First-principles data

As measured, CuS (P63/mmc) has a volume of 17.01 Å³/atom (diffraction). r2SCAN+rVV10 predicts that covellite CuS [P63/mmc] (no spin) has a V/N of 16.6 Å3/atom.
r²SCAN gives monoclinic AlAu2Pd6 [C2/m] a V/N of 15.3 Å3/atom.